SnZrSrPbO₆ (space group P4/mmm, #123); vdW-DF-C09; E_f: -2.58 eV/atom
AuCoSi₂As₂ (space group R3m, #160); DFT-PBEsol; theoretical band-gap energy: 0.00 eV
Bi₂Na₂S₃Se (space group Imm2, #44), -3.6% uniaxial strain along [010]; DFT-PBE; longest Na bond length in the first coordination shell: 3.287 Å; ⟨ε_⊥⟩: 0.835 %
VScNaO₄ (space group Pmc2₁, #26); DFT (r2SCAN); highest spin moment of any atom: 1.010 Bohr magnetons
Rb2Se3 (space group Cmc21); DFT-PBEsol; cell volume per atom: 32.2 Å3/atom; vs lab value: volume 34.02 Å³/atom (diffraction)
Fe3Pt2Ni3 (space group Pmmm); DFT-PBEsol; longest Pt bond length in the first coordination shell: 2.580 Å
GaMn₃ (space group P2₁/m, #11), +1% biaxial strain in the (010) plane, other dimensions held; DFT-PBE (remark: doubtful: the run may have ended in a false, metastable or unconverged electronic or spin state); net magnetization: 0.00 Bohr magnetons per atom; vs lab value: unstrained GaMn3 (D0_22, I4/mmm): saturation moment per atom 0.1 μB
Ga₂PdLi (space group Pm3̄m, #221); DFT-PBEsol; cell volume per atom: 14.5 Å3/atom; vs lab value: Ga2PdLi (Fm-3m): volume 13.87 Å³/atom (diffraction)
BiCuSe₂ (space group Pmmn, #59), +2.4% biaxial strain in the (010) plane; vdW-DF-cx; N(E) within ~0.2 eV of E_F: 0.270 states/eV per atom
CaMnPb2 (space group I-4m2), +1% biaxial strain in the (001) plane; DFT-PBE; unit-cell edge length a: 4.598 Å; c-axis lattice parameter: 20.56 Å; ρ_calc: 7.784 g cm⁻³; mean NN distance: 3.072 Å; smallest first-neighbour distance of lead: 2.850 Å; longest Pb bond length in the first coordination shell: 3.549 Å
ordered Mg₀.₂Cd₀.₈Ag (space group P4/mmm, #123), -1% biaxial strain in the (110) plane; DFT (r2SCAN); strain perpendicular to the (110) plane: 0.746 %
ZnNdSbO (space group P4/nmm, #129); DFT (LDA); unit-cell edge length a: 4.052 Å; c-axis lattice parameter: 9.327 Å; ρ_calc: 7.535 g cm⁻³; mean NN distance: 2.485 Å; smallest first-neighbour distance of oxygen: 2.297 Å; longest O bond length in the first coordination shell: 2.297 Å; vs lab value: a = 4.159, c = 9.454 Å (ZrCuSiAs type, tetragonal, 300 K, X-ray diffraction)